PET-MAD-S 1.6 (machine-learned potential) run on InTi8 [I4/mmm] finished: bulk modulus B = 100 GPa
SevenNet-l3i5 (machine-learned potential) run on AlCo2Ti [P4/mmm], Zr substitutional on Ti, on 1 of 8 sublattice sites finished: energy of substitution = 0.6 eV
r²SCAN run on Ir3Ru [I4/mmm], Pt substitutional on Ir (site 2 of 2), on 1 of 24 sublattice sites (remark: doubtful) finished: energy of substitution = 0.3 eV
r2SCAN+D4 run on Au2SrSiSe4(1 0 0) slab [I222], 6.6 Å slab finished: E_vac − E_VBM = 5.9 eV
SOGGA run on Au3Y2Ge [Pmm2] finished: density of states within about 0.4 eV of the Fermi energy = 0.476 states/eV per atom
optPBE-vdW run on Al2Zr3O(0 0 1) slab [P4132], 5.5 Å slab (remark: doubtful: it includes the strain energy of another functional's geometry) finished: surface energy σ = 1.9 J/m2
r²SCAN run on Fe4RhPd4 [I4/mmm], neutral Pd-on-Fe antisite, 27-atom cell, from the pure elements finished: formation energy = -0.2 eV
HSE06 run on NbSrNO2(1 0 0) slab [I4cm], 11.1 Å slab finished: calculated band-gap energy = 3.1 eV; vs measured: bulk NbSrNO2 (alloy, I4/mcm): band gap 1.9 eV (optical absorption edge)
PBEsol run on Mn2Ca2P2N [C2/m] finished: formation energy = -1.0 eV/atom
PBEsol+U run on HoB12 (holmium dodecaboride) [Fm-3m], (0 0 1) facet, 7.4 Å slab finished: work function = 5.3 eV; vs measured: HoB12 (phase not stated): work function 4.43 eV (compact sample, effective value at 1900 K, thermionic emission)
TM run on InPd2RhSc4 [R-3m], Au substitutional on Pd, on 1 of 8 sublattice sites (remark: doubtful: it includes the strain energy of another functional's geometry) finished: energy of substitution = 0.2 eV
PBEsol run on Zn3Cd2MgS6 [Cm], neutral Zn on the Cd site (site 1 of 2), 36-atom cell, chemical potentials of the pure elements finished: formation energy = -0.4 eV
r2SCAN+rVV10 run on CaPbO3 [Pnma], (001) surface, 8.5 Å film finished: conduction band minimum below the vacuum level = 5.3 eV
r2SCAN+SOC run on YMoN3 [Ama2], (010) surface, 14.4 Å film finished: calculated band-gap energy = 1.5 eV
PBEsol run on Hf3Sc5N8 [R-3m], Cl substitutional on N (next to 2 Hf and 4 Sc), on 1 of 16 sublattice sites finished: density of states within about 0.4 eV of the Fermi energy = 0.236 states/eV per atom
HSE06 run on B-type scandium oxide [C2/m], Sn substitutional on Sc (site 3 of 3), on 1 of 12 sublattice sites finished: calculated largest gap near EF = 4.588 eV, calculated energy gap between occupied and unoccupied states = 0.000 eV; vs measured: undoped Sc2O3 (Ia-3): band gap 6.3 eV
r²SCAN run on ZnMgO2 [Pmm2], neutral vacancy on the O sublattice (site 2 of 6), 32-atom cell, chemical potentials of the pure elements finished: formation energy = 4.6 eV
PET-OMat-S (machine-learned potential) run on HfSi2 (hafnium disilicide) [C2/c], Nb substitutional on Hf, on 1 of 10 sublattice sites finished: energy of substitution = 0.4 eV
rVV10 run on PbCa2Br6 [C2/m] finished: formation energy = -2.0 eV/atom
PBEsol run on CaSrO2 [P4/mmm], N substitutional on O (next to 2 Ca and 4 Sr), on 1 of 16 sublattice sites finished: total magnetization of the cell = 1 μB, largest single-site spin moment (m_max) = 0.748 μB
PBEsol run on Ti5Sc3N8 [R-3m] finished: mean atomic volume = 10 A^3/atom
HSE06 run on In2STe2 [Imm2], (100) surface, 6.5 Å film finished: conduction band minimum below the vacuum level = 3.9 eV
HSE06 run on Sc5SiS4(1 1 0) slab [I4/m], 11.6 Å slab (remark: doubtful: it includes the strain energy of another functional's geometry) finished: surface energy σ = 0.9 J/m2
PBEsol run on NiIr2Sc3 [P4/mmm] finished: formation energy = -0.8 eV/atom